Computed values

At the LDA level, the Mo-Ru-Ag-Al compound Mo2Ru4AgAl in R-3m, no. 166 (under uniaxial strain of -1.2% in the [0001] direction) shows a DOS within ~0.2 eV of E_F of 0.368 states/eV per atom.
At the r²SCAN level, the lithium thallium iodide Li2TlI3 in P-4m2, no. 115 (under 1 GPa) shows a lowest q = 0 optical phonon frequency ν_opt (minus sign if imaginary) of 24.37 cm^-1, an average high-frequency dielectric constant of 4.088, an orientationally averaged refractive index in the long-wavelength limit of 2.022 and a n_e − n_o of -0.073.
At the HISS+SOC level, 1T-tin diselenide in P-3m1, no. 164 shows a theoretical energy gap of 1.44 eV. Experimentally, SnSe2 (P-3m1) has a band gap of 1.0 eV (CdI2 type (C6), indirect).
According to PET-OMat-S (machine-learned potential), the chromium nitride Cr3N in P6322, no. 182 (-4.5% equibiaxial strain in (0001), other strain components zero) has a lowest q = 0 optical phonon frequency ν_opt (minus sign if imaginary) of 151.9 cm^-1.
According to N12-SX, PbMgSSe in C2/m has a theoretical energy gap of 1.52 eV.
According to HSE06, Na3Ag2F4Br in Cm has a formation energy from the elements of -1.87 eV per atom.
According to PBEsol+SOC, the Ti-Cu-Ir compound TiCu2Ir in Fm-3m, no. 225 has a formation energy from the elements of -0.15 eV per atom.
At the optB86b-vdW level, BaSrMg2Si2 in P4mm shows a theoretical energy gap of 0.00 eV.
According to HSE06, the Lu-Ag-Al compound LuAg2Al in Fm-3m, no. 225 has a theoretical energy gap of 0.00 eV.
At the B1WC level, cubic antiperovskite Ca3SnO (biaxial ε_∥ = +1.5%, (111) plane) shows a theoretical minimum vertical band gap of 0.611 eV, a ΔE vs. the undeformed cell of 4.066 meV per atom and a mean in-plane stress σ_∥ (positive = tensile) of 2.172 GPa.
At the MACE-MPA-0 (machine-learned potential) level, CaCu2Si2N in I4/mmm, no. 139 shows a K_0 of 104 GPa.
At the r²SCAN level, the W-Mo compound W5Mo4 in I4/mmm, no. 139 (biaxial ε_∥ = -1%, (100) plane) shows a lowest q = 0 optical phonon frequency ν_opt (minus sign if imaginary) of 122.6 cm^-1.
According to PBEsol, rock-salt CaTe in Fm-3m (at 1.5 GPa) has an average volume per atom of 30.2 Å3/atom. In experiments on CaTe (Fm-3m) at ambient pressure, the volume is 31.93 Å³/atom (diffraction).
At the r²SCAN level, SiS2 in Pnnm shows a theoretical minimum vertical band gap of 1.372 eV.
According to r²SCAN, the Nb-Fe-Ru compound Nb9Fe2Ru in C2/m, no. 12 (biaxial ε_∥ = +2%, (001) plane) has an average volume per atom of 16.5 Å3/atom.
At the r2SCAN+D3(BJ) level, InS (indium monosulfide) in C2/m, no. 12 shows a D_calc of 4.661 g/cm3, a mean distance to the closest neighbouring atom of 2.533 Å, a lattice constant a of 16.74 Å, a unit-cell parameter b of 3.854 Å, a c-axis length of 9.835 Å and an angle β between the conventional lattice vectors a and c of 98.29 °. In experiments on InS (Pnnm), the density is 5.18 g/cm³.
At the r2SCAN+SOC level, Ag2TiCl6 in R-3 (on the lattice of Ag2ZrCl6) shows a theoretical energy gap of 1.66 eV.
According to vdW-DF3-opt1, Sc2AlGaN4 in R3m has a formation energy from the elements of -1.47 eV per atom.
At the r²SCAN level, MgCu2SiSeTe3 in Cm, no. 8 shows a lowest q = 0 optical phonon frequency ν_opt (minus sign if imaginary) of 52.81 cm^-1.
At the HSE06 level, the indium aluminum phosphide In2AlP3 in P3m1, no. 156 (remark: doubtful: it includes the strain energy of another functional's geometry) shows a formation energy from the elements of -0.43 eV per atom.
According to HSE12, the Au-In compound Au2In in Cmcm, no. 63 has a DOS within ~0.2 eV of E_F of 0.238 states/eV per atom.
At the r2SCAN+rVV10 level, GeSbSe3 in R-3, no. 148 shows an electron effective mass m* of 0.12 m0.
At the HSE06+D3(BJ) level, CoAsO4 in C2/m, no. 12 (biaxial ε_∥ = -1.2%, (100) plane) shows a theoretical energy gap of 4.40 eV.
At the PBEsol+U level, LaCuO2 in P63/mmc (remark: without LO-TO splitting) shows a highest Γ-point phonon frequency of 698 cm^-1. Measurements on LaCuO2 (3-layer polytype, R-3m) find a highest zone-centre phonon of 652 cm⁻¹ (powder, Raman).